Computed values

Task: estimate the hybrid DFT (HSE06) result for Zn2Ge2P2SbAs in P1, #1 ((001)-plane biaxial strain: +1.6%).
Answer: a 5.782 Å, b-axis length 5.805 Å, cell length c 6.816 Å, density 4.808 g/cm³, mean nearest-neighbour distance 2.410 Å and minimum first-shell coordination distance d_min of Zn 2.387 Å

Q: What does DFT (r2SCAN) give for Ga5N3P2 in R3m, #160?
A: The a is 3.445 Å, the cell length c is 42.72 Å, the density is 5.134 g/cm³ and the mean nearest-neighbour distance is 2.044 Å.

Experimentally, unstrained BiSBr (Pnma) has a density of 6.83 g/cm³ (298 K, X-ray).
Task: estimate the HSE06+D3 result for BiSBr in P21/m (+1.6% biaxial strain in the (100) plane).
Answer: a 6.030 Å, b-axis length 4.158 Å, cell length c 7.494 Å, density 5.673 g/cm³, mean nearest-neighbour distance 2.731 Å and minimum first-shell coordination distance d_min of S 2.591 Å

Q: What does r2SCAN+rVV10 give for TaMoSe2Te2 in P3m1, #156?
A: The a is 3.495 Å, the cell length c is 13.60 Å, the density is 7.963 g/cm³, the mean nearest-neighbour distance is 2.630 Å, the minimum first-shell coordination distance d_min of Mo is 2.561 Å and the d_max from Mo to its first coordination shell is 2.722 Å.

Experiment gives BaAu2P4 (Fddd) a = 6.517, b = 8.867, c = 21.844 Å (293 K, diffraction, on the paper's own axes).
Task: estimate the hybrid DFT (HSE06) result for BaAu2P4 in Fddd, #70 ((010)-plane biaxial strain: +1%).
Answer: a 6.466 Å, b-axis length 8.994 Å, cell length c 22.71 Å, density 6.590 g/cm³, mean nearest-neighbour distance 2.417 Å and minimum first-shell coordination distance d_min of Au 2.367 Å

Task: estimate the DFT (r2SCAN) result for K3InBr4 in I4/mmm, #139 ((001)-plane biaxial strain: +1.2%).
Answer: a 6.688 Å, cell length c 13.20 Å, density 3.103 g/cm³, mean nearest-neighbour distance 3.297 Å, minimum first-shell coordination distance d_min of In 3.318 Å and d_max from In to its first coordination shell 3.344 Å

In experiments on unstrained SrO (Fm-3m), the density is 5.02 g/cm³. In experiments on unstrained SrO (NaCl type (B1), Fm-3m), a = 5.13 Å.
Q: What does DFT (r2SCAN) give for NaCl-type strontium oxide (uniaxial [111] strain of -2.4%)?
A: The a is 5.141 Å, the density is 5.068 g/cm³, the mean nearest-neighbour distance is 2.571 Å, the minimum first-shell coordination distance d_min of O is 2.571 Å, the d_max from O to its first coordination shell is 2.571 Å and the ⟨ε⊥⟩ is 0.640 %.

Task: estimate the DFT (r2SCAN) result for CuGa3P2Se2 in P-4m2, #115.
Answer: a 3.885 Å, cell length c 11.14 Å, density 4.867 g/cm³ and mean nearest-neighbour distance 2.374 Å

Task: estimate the rVV10 result for gallium monochloride in Cmcm, #63.
Answer: a 3.797 Å, cell length c 4.821 Å, density 3.388 g/cm³, mean nearest-neighbour distance 2.466 Å and average distance between Cl and its 2 nearest neighbours 2.466 Å

Q: What does DFT (r2SCAN) give for CuAgIn2S2Se2 in P1, #1?
A: The a is 5.805 Å, the b-axis length is 5.809 Å, the cell length c is 7.080 Å, the density is 5.288 g/cm³ and the mean nearest-neighbour distance is 2.413 Å.

Q: What does r2SCAN+D3(BJ) give for PdGeSe4 in P2/m?
A: The a is 6.258 Å, the b-axis length is 3.626 Å, the cell length c is 6.271 Å, the density is 6.105 g/cm³, the mean nearest-neighbour distance is 2.506 Å and the ∠(a, c) of the conventional cell is 108.9 degrees.

Q: What does DFT (r2SCAN) give for FePtNi10 in C2/m (-2.4% uniaxial strain along [010])?
A: The a is 7.174 Å, the b-axis length is 6.927 Å, the cell length c is 5.634 Å, the density is 10.49 g/cm³, the mean nearest-neighbour distance is 2.450 Å and the minimum first-shell coordination distance d_min of Pt is 2.493 Å.

Task: estimate the DFT (r2SCAN) result for LaPdSi in P-6m2, #187.
Answer: a 4.240 Å, cell length c 4.345 Å, density 6.712 g/cm³, mean nearest-neighbour distance 2.723 Å, minimum first-shell coordination distance d_min of La 3.273 Å and d_max from La to its first coordination shell 3.273 Å

In the lab, CuO (tenorite, C2/c) shows a density of 6.51 g/cm³ (calculated from unit cell).
Task: estimate the DFT (r2SCAN) result for cupric oxide in P42/mmc, #131.
Answer: a 2.895 Å, cell length c 5.122 Å, density 6.153 g/cm³, mean nearest-neighbour distance 1.933 Å, minimum first-shell coordination distance d_min of O 1.933 Å and d_max from O to its first coordination shell 1.933 Å

Q: What does DFT (r2SCAN) give for Nb2Ru in P-3m1, #164?
A: The a is 4.527 Å, the cell length c is 5.531 Å, the density is 9.707 g/cm³, the mean nearest-neighbour distance is 2.748 Å, the minimum first-shell coordination distance d_min of Nb is 2.740 Å and the d_max from Nb to its first coordination shell is 2.791 Å.

Task: estimate the DFT (r2SCAN) result for Rb2AuCuSe2 in C2/m (-2% uniaxial strain along [001]).
Answer: a 15.38 Å, b-axis length 5.152 Å, cell length c 5.156 Å, density 4.793 g/cm³, mean nearest-neighbour distance 2.710 Å and minimum first-shell coordination distance d_min of Rb 3.473 Å

Experiment gives unstrained PtTe (ZrCl-type rhombohedral, R-3m) a = 3.961, c = 19.815 Å (200 K, hexagonal setting, single crystal x-ray diffraction).
Task: estimate the r2SCAN+D3(BJ) result for PtTe in R-3m, #166 (uniaxial [1-100] strain of +2.4%).
Answer: a 4.017 Å, cell length c 20.02 Å, density 11.70 g/cm³, mean nearest-neighbour distance 2.603 Å, minimum first-shell coordination distance d_min of Pt 2.603 Å and d_max from Pt to its first coordination shell 2.736 Å

Q: What does DFT (r2SCAN) give for HfIr2Pt in Cmmm?
A: The a is 5.632 Å, the b-axis length is 5.634 Å, the cell length c is 3.908 Å, the density is 20.30 g/cm³, the mean nearest-neighbour distance is 2.790 Å and the average distance between Hf and its 12 nearest neighbours is 2.799 Å.

Experimentally, Fe3Si (Fm-3m) has a = 5.65 Å (cubic AlFe3-type, powder, 300 K, X-ray diffraction) and a density of 7.24 g/cm³ (X-ray).
Q: What does DFT (r2SCAN) give for gupeiite (triiron silicide)?
A: The a is 5.625 Å, the density is 7.299 g/cm³, the mean nearest-neighbour distance is 2.436 Å, the minimum first-shell coordination distance d_min of Si is 2.436 Å and the d_max from Si to its first coordination shell is 2.436 Å.

In the lab, CuGaSe2 (I-42d) shows a = 5.6 Å (experimental value quoted from Hahn et al.) and a density of 5.56 g/cm³ (chalcopyrite).
Q: What does hybrid DFT (HSE06) give for chalcopyrite copper gallium diselenide?
A: The a is 5.650 Å, the cell length c is 11.11 Å, the density is 5.455 g/cm³, the mean nearest-neighbour distance is 2.431 Å, the minimum first-shell coordination distance d_min of Ga is 2.429 Å and the d_max from Ga to its first coordination shell is 2.429 Å.

When unstrained PtO2 (CdI2-type II, doubled c, P63mc) is measured, a = 3.1, c = 8.32 Å (X-ray powder diffraction). When unstrained PtO2 (phase not stated) is measured, the density is 10200 kg/m³ (298 K).
Q: What does r2SCAN+D3(BJ) give for platinum dioxide in P63mc, #186 ((0001)-plane biaxial strain: -1%)?
A: The a is 3.097 Å, the cell length c is 8.412 Å, the density is 10.79 g/cm³, the mean nearest-neighbour distance is 2.028 Å, the minimum first-shell coordination distance d_min of Pt is 2.027 Å and the d_max from Pt to its first coordination shell is 2.028 Å.

Task: estimate the DFT (r2SCAN) result for ZnPbAs2 in I-42d (at 2 GPa).
Answer: a 5.882 Å, cell length c 11.92 Å, density 6.802 g/cm³, mean nearest-neighbour distance 2.501 Å and average nearest-neighbor distance at the 4-coordinate Pb site 2.693 Å

In experiments on unstrained Ti3C2Ge (P63/mmc), a = 3.07, c = 17.76 Å and the density is 5.55 g/cm³.
Q: What does DFT (r2SCAN) give for Ti3C2Ge in P63/mmc, #194 ((0001)-plane biaxial strain: -0.8%)?
A: The a is 3.066 Å, the cell length c is 17.88 Å, the density is 5.482 g/cm³, the mean nearest-neighbour distance is 2.208 Å, the minimum first-shell coordination distance d_min of C is 2.079 Å and the d_max from C to its first coordination shell is 2.187 Å.

Task: estimate the DFT (r2SCAN) result for ordered RuGe0.25Si0.75 in R3, #146 (2 GPa).
Answer: a 6.659 Å, cell length c 8.260 Å, density 8.812 g/cm³, mean nearest-neighbour distance 2.391 Å, minimum first-shell coordination distance d_min of Si 2.382 Å and d_max from Si to its first coordination shell 2.972 Å

Task: estimate the DFT (r2SCAN) result for TaMo6 in R-3m, #166 ((0001)-plane biaxial strain: -1%).
Answer: a 4.438 Å, cell length c 19.41 Å, density 11.39 g/cm³, mean nearest-neighbour distance 2.714 Å, minimum first-shell coordination distance d_min of Ta 2.733 Å and d_max from Ta to its first coordination shell 2.796 Å

Task: estimate the DFT (r2SCAN) result for Y2SiMoO8 in I-4 (-1.2% biaxial strain in the (001) plane).
Answer: a 4.972 Å, cell length c 11.11 Å, density 5.198 g/cm³, mean nearest-neighbour distance 1.812 Å, minimum first-shell coordination distance d_min of Mo 1.773 Å and d_max from Mo to its first coordination shell 1.773 Å

In experiments on LuPO4 (I41/amd), a = 6.792, c = 5.954 Å (diffraction) and the density is 6.5 g/cm³ (single crystal, Ce-activated).
Q: What does DFT (r2SCAN) give for xenotime-type lutetium phosphate?
A: The a is 6.796 Å, the cell length c is 5.955 Å, the density is 6.519 g/cm³, the mean nearest-neighbour distance is 1.660 Å, the minimum first-shell coordination distance d_min of Lu is 2.259 Å and the d_max from Lu to its first coordination shell is 2.343 Å.

When DyPtBi (F-43m) is measured, a = 6.644 Å (single crystal).
Task: estimate the DFT (PBEsol) result for DyPtBi in F-43m.
Answer: a 6.664 Å, density 12.72 g/cm³, mean nearest-neighbour distance 2.886 Å and average distance between Bi and its 4 nearest neighbours 2.886 Å

Q: What does DFT (PBEsol) give for FeGaAl in I4mm, #107?
A: The a is 3.013 Å, the cell length c is 8.250 Å, the density is 6.763 g/cm³, the mean nearest-neighbour distance is 2.490 Å and the average distance between Ga and its 14 nearest neighbours is 2.712 Å.

Q: What does DFT (r2SCAN) give for SrPb3S4 in R-3m, #166 (uniaxial [1-100] strain of -1%)?
A: The a is 4.212 Å, the cell length c is 41.73 Å, the density is 6.468 g/cm³, the mean nearest-neighbour distance is 2.985 Å, the minimum first-shell coordination distance d_min of S is 2.983 Å and the d_max from S to its first coordination shell is 3.015 Å.

Task: estimate the DFT (r2SCAN) result for ordered K0.5Na1.5Se in P-4m2, #115.
Answer: a 4.972 Å, cell length c 7.041 Å, density 2.538 g/cm³ and mean nearest-neighbour distance 3.021 Å

Task: estimate the hybrid DFT (HSE06) result for Zn4SSeTe2 in Cm, #8 (uniaxial [010] strain of -1.5%).
Answer: a 13.77 Å, b-axis length 4.083 Å, cell length c 7.219 Å, density 5.211 g/cm³, mean nearest-neighbour distance 2.456 Å and minimum first-shell coordination distance d_min of Te 2.587 Å